compound & symmetry & case & functional & remark & result & observed \\
\hline
VReS4 & - & two-dimensional crystal, +1.5% uniaxial strain along the shortest lattice vector & DFT-HSE06 & - & valence band maximum below the vacuum level 6.1 eV & - \\
HfTiWN3 & P3m1 & - & WC & - & density of states N(E) averaged over approximately E_F ± 0.2 eV 0.435 states/eV per atom & - \\
ordered GaTe0.5Se0.5 & - & two-dimensional crystal, in-plane uniaxial ε = -1%, ⊥ shortest lattice translation & SevenNet-l3i5+D3(BJ) (machine-learned potential) & without LO-TO splitting & top zone-centre optical mode 262 1/cm & - \\
trirutile MgTa2O6 & - & - & DFT (LDA) & - & theoretical E_g^dir 2.867 eV & band gap 4.28 eV (absorption edge in optical transmission) \\
Cd3MgSe3Te & P3m1 & - & PET-OMAD-S (machine-learned potential) & - & Hill-averaged shear modulus G_H 13.70 GPa; Young's modulus (Voigt–Reuss–Hill average) 37.41 GPa; elastic stiffness constant C11 65.53 GPa; elastic stiffness constant C12 39.64 GPa; elastic stiffness constant C13 32.70 GPa; elastic stiffness constant C33 76.37 GPa & - \\
rhombohedral In2S3 & R-3m & - & r2SCAN+rVV10 & without LO-TO splitting & top zone-centre optical mode 297 1/cm & In2S3 (tetragonal defect spinel, I41/amd): highest zone-centre phonon 367 cm⁻¹ (Raman scattering) \\
trigonal In2NP & P3m1 & - & PET-OMat-S (machine-learned potential) & - & lowest ω_opt(Γ) (< 0 if imaginary) 56.02 1/cm & - \\
perovskite Ti3AlC & - & - & MACE-MPA-0 (machine-learned potential) & - & average volume per atom 14 Å^3/atom & - \\
Al2AsSb & R3m & +1.5% biaxial strain in the (0001) plane & DFT (LDA) & - & direction-averaged in-plane stress σ_ip (positive for tension) 1.919 GPa & - \\
SnGeS2Se2 & - & sheet & rSCAN & doubtful: it includes the strain energy of another functional's geometry & E_form -0.3 eV atom⁻¹ & - \\
tetragonal HfWO5 & I4mm & - & DFT-PBE & - & E_form -2.6 eV atom⁻¹ & - \\
monoclinic TiMoAl4 & P2/c & - & MACE-MPA-0 (machine-learned potential) & without LO-TO splitting & top zone-centre optical mode 310 1/cm & - \\
monoclinic ScMo2Cr & P2/m & - & DFT-PBE & - & average volume per atom 16 Å^3/atom & - \\
monoclinic InAl2GaPAs3 & Pm & +1.5% equibiaxial strain in (001) & DFT-PBE & doubtful & hole eff. mass (directional harmonic avg.) 0.131 mₑ & - \\
tetragonal TiGeO4 & P-4m2 & in the HfGeO4 lattice & DFT-PBE & - & avg. NN distance r_NN 1.912 Å; average Ti-site bond length (4 nearest neighbors) 1.907 Å & - \\
LiAlSn2P4 & I-4 & at 1.5 GPa & HSE06@PBE & - & theoretical E_g 1.9 eV & - \\
wurtzite CdSe & P63mc & +2% uniaxial strain along [0001] & DFT-PBEsol & - & theoretical E_g 0.5 eV & unstrained CdSe (α, P63mc): band gap 1.74 eV (298 K) \\
wurtzite ZnS & P63mc & [0001] axis strained uniaxially by +0.5% & DFT-PBE & - & average volume per atom 20 Å^3/atom & unstrained ZnS (P63mc): volume 19.81 Å³/atom (diffraction) \\
cubic ZnZrF6 & - & - & r2SCAN+rVV10 & - & Poisson's ratio (Hill) 0.337; longitudinal sound speed in the polycrystalline material 6.303 km s⁻¹; aggregate shear-wave velocity V_S 3.123 km s⁻¹; Debye temperature derived from elastic moduli 412.4 K & - \\
orthorhombic ordered GeS0.5Se0.5 & Pmn21 & -1% equibiaxial strain in (010) & PBE0@PBE & - & theoretical E_g 1.7 eV & unstrained GeS0.5Se0.5 (alloy, Pnma): band gap 1.28 eV (optical absorption) \\
orthorhombic TlBiMo2O6 & Pmm2 & +1.5% equibiaxial strain in (100) & r2SCAN+rVV10 & doubtful & E(ε) − E(0) 6.022 meV per atom & - \\
tetragonal WNi & P4/mmm & -2.4% equibiaxial strain in (001) & DFT-PBE & - & mean magnitude of the group velocity on the Fermi surface 3.952 10⁵ m/s; E(ε) − E(0) 18.33 meV per atom; direction-averaged in-plane stress σ_ip (positive for tension) -8.745 GPa & - \\
cubic Ba2NiSeO6 & Fm-3m & - & PBE+U & - & largest single-site spin moment (m_max) 1.800 μB & - \\
rhombohedral CrFe3O6 & R3 & - & DFT-PBE & doubtful & conduction-band effective mass 2.84 mₑ & - \\